When Pt₄Ta₃ (space group I4/mmm, tetragonal) is calculated with r²SCAN-L, the density of states within about 0.2 eV of the Fermi level is 0.471 states/eV per atom.
We ran HISS on L12 Zn₃Nb (space group Pm3̄m, cubic) and found that its density of states within about 0.2 eV of the Fermi level is 0.294 states/eV per atom and its mean Fermi velocity is 6.488 10⁵ m/s.
When Rh₂Mn (space group C2/m, monoclinic) is calculated with LDA (remark: not the ground state), the density of states within about 0.2 eV of the Fermi level is 1.392 states/eV per atom, the spin polarisation near the Fermi level is 38.11 % and the largest spin moment on one atom is 2.814 μB.
When Zn₂Ni₃Y (space group P6/mmm, hexagonal) (lattice parameters set to YNi₃Cu₂ values) is calculated with r2SCAN, the density of states within about 0.2 eV of the Fermi level is 0.515 states/eV per atom and the largest spin moment on one atom is 0.000 μB.
When HgSbS₃ (space group Cmc2₁, orthorhombic) is calculated with HSE06+D3(BJ), the density of states within about 0.2 eV of the Fermi level is 0.217 states/eV per atom.
When LaCuSb (space group P63mc) (on the lattice of LaPtSb) is calculated with PBEsol, the density of states within about 0.2 eV of the Fermi level is 0.863 states/eV per atom, the Drude plasma energy (mean over directions) is 3.119 eV, the Drude plasma energy (in the basal plane) is 3.067 eV, the Drude plasma energy (along c) is 3.221 eV, the resistivity times mean free path, ρλ (mean over directions) is 15.99 10⁻¹⁶ Ω m² and the resistivity times mean free path, ρλ (in the basal plane) is 17.98 10⁻¹⁶ Ω m².
We ran LDA on RuCoNiAl3 (space group P4mm) and found that its density of states within about 0.2 eV of the Fermi level is 0.401 states/eV per atom.
When CuO (space group F4̄3m, cubic) is calculated with r2SCAN, the density of states within about 0.2 eV of the Fermi level is 1.155 states/eV per atom and the mean Fermi velocity is 2.871 10⁵ m/s.
In experiments on unstrained MnPd2In (Fm-3m), the ordered moment is 4.3 μB (powder, for Mn, neutron diffraction). We ran WC on MnPd2In (space group Fm-3m) (-0.75% biaxial strain in the (001) plane) and found that its density of states within about 0.2 eV of the Fermi level is 0.484 states/eV per atom, its mean Fermi velocity is 6.973 10⁵ m/s, its spin polarisation near the Fermi level is -22.16 % and its largest spin moment on one atom is 3.967 μB.
We ran HSE06 on AlIrMo₄Nb₂ (space group Pm, monoclinic) and found that its density of states within about 0.2 eV of the Fermi level is 0.851 states/eV per atom.
We ran HISS on ZnAgPd₂ (space group Fm3̄m, cubic) (at 12 GPa) and found that its density of states within about 0.2 eV of the Fermi level is 0.114 states/eV per atom.
When Sn₂Ir₂Mg (space group P3̄m1, trigonal) (-0.75% isotropic strain within the (112̄0) plane) is calculated with r²SCAN+rVV10, the density of states within about 0.2 eV of the Fermi level is 0.378 states/eV per atom.